First-principles data

Within DFT (r2SCAN), As2Co2Eu in I4/mmm is found to have a bulk modulus of 86 GPa. Experiment gives it a bulk modulus of 48 GPa (powder, synchrotron XRD in a diamond anvil cell).

ordered MnTe1.5Se0.5 in Pm was studied in r2SCAN+rVV10, where its formation energy equals -0.5 eV per atom.

Within DFT (r2SCAN), Al4Ni15Rh in P4/mmm is found to have a formation energy of -0.3 eV per atom.

Y3HfAs4 in Cmmm was studied in DFT (r2SCAN), where its ⟨V_Bader⟩(Y) equals 15.3 Å³, its ⟨V_Bader⟩(Hf) equals 14.9 Å³ and its ⟨V_Bader⟩(As) equals 31.1 Å³.

Within hybrid DFT (HSE06), PbO2 in C2/m is found to have a calculated E_gap of 0.8 eV. In the lab, PbO2 (β, P42/mnm) shows an optical gap of 1.7 eV.

Within DFT (r2SCAN), O8P2PbRu in C2/m is found to have a ⟨V_Bader⟩(Pb) of 21.9 Å³, a ⟨V_Bader⟩(Ru) of 10.5 Å³, a ⟨V_Bader⟩(P) of 2.9 Å³ and a ⟨V_Bader⟩(O) of 14.6 Å³.

Within DFT (r2SCAN), Pd3AuAl2 in P21/m is found to have a Pd 4d partial density of states at the Fermi level per eV per Pd atom of 0.14, an Au 5d partial density of states at the Fermi level per eV per Au atom of 0.069 and an Al 3p partial density of states at the Fermi level per eV per Al atom of 0.27.

N8Sc3TaZr4 in R-3m was studied in DFT (r2SCAN), where its shear modulus equals 173 GPa, its E-modulus equals 422 GPa, its Poisson's ratio equals 0.22, its calculated density equals 7.13 g/cc, its bulk modulus under hydrostatic loading equals 255 GPa and its elastic anisotropy index Aᵁ equals 0.12.